[r2SCAN+D3(BJ)-ATM+SOC] BeZnTe2 (R3m): volume = 25.2 Å³ per atom
[HSE] Al8P5Sb3 (Pm): volume = 23.5 Å³ per atom
[GGA-PBEsol] Zr2GeTiO8 (I-4): volume = 10.5 Å³ per atom
[HSE] Sr2ZnSe2F2 (P-4m2): volume = 21.0 Å³ per atom
[AM05] CaMgSe2 (R3m): volume = 23.3 Å³ per atom
[r²SCAN] GeSiC2 (P-4m2), under an applied pressure of 2.5 GPa: volume = 11.0 Å³ per atom
[GGA-PBEsol] VCoSi (F-43m), +2.4% (001) biaxial strain: volume = 13.2 Å³ per atom; vs expt.: unstrained VCoSi (Pnma): volume = 12.23 Å³/atom (293 K, diffraction)
[r2SCAN+rVV10] Au2SnSb (R-3m), +0.75% (11-20) biaxial strain: volume = 22.8 Å³ per atom